Simulation summary

Task: estimate the r2SCANh+SOC result for CuGeNO (space group Pmmn).
Answer: cell volume per atom 10 A^3/atom

Task: estimate the r2SCAN+D4 result for RbLi₂PSe₂S₂ (space group Fmm2).
Answer: hole effective mass (harmonic mean over directions) 1.505 m_0, highest Γ-point phonon frequency of the simulation cell 544.0 cm-1 and ΔH_mix relative to Li₂RbPS₄ (I4̄2m) and Li₂RbPSe₄ (I4̄2m) 4.027 meV/atom

Task: estimate the DFT (PBEsol) result for Ag2PbCdCl6 (space group R3).
Answer: bulk elastic modulus 43 GPa

Task: estimate the revPBE0 result for AlSCl (space group P3m1) (+1% uniaxial strain along [1-100]).
Answer: calculated Eg^dir 5.937 eV

Task: estimate the DFT (PBEsol) result for Cd3Pt4Li (space group I4/mmm) (on the lattice of Cd3Pt4In).
Answer: electronic DOS in a window of about ±0.2 eV centered on the Fermi energy 0.313 states/eV per atom

Q: What does HSE12s give for W2IrNi (space group Pmm2) (-3% uniaxial strain along [100])?
A: The calculated energy gap is 0.0 eV.

Task: estimate the DD-r2SCANH result for Cs2La2SSe3 (space group P3m1).
Answer: calculated energy gap 3.7 eV

Task: estimate the mBEEF result for Pd₈Zr (space group I4/mmm) (remark: doubtful: it includes the strain energy of another functional's geometry).
Answer: heat of formation -0.5 eV/atom

Task: estimate the HSE06+D3(BJ) result for α-AuO₂F₆ (at 4 GPa).
Answer: calculated energy gap 2.3 eV

Task: estimate the PET-MAD-S 1.6 (machine-learned potential) result for CsRbCaF4 (space group I4mm) (remark: without LO-TO splitting).
Answer: maximum zone-center phonon frequency (no LO-TO splitting) 415 cm-1

Q: What does DFT (PBEsol) give for AlCa₃AsO₃ (space group P6₃/mmc)?
A: The cell volume per atom is 19 A^3/atom.

Task: estimate the DFT (r2SCAN) result for CuO (space group P4₂/mmc) (remark: without LO-TO splitting).
Answer: maximum zone-center phonon frequency (no LO-TO splitting) 537 cm-1
Experiment gives CuO (monoclinic (tenorite), C2/c) a highest zone-centre phonon of 625 cm⁻¹ (powder, 300 K, Raman spectroscopy).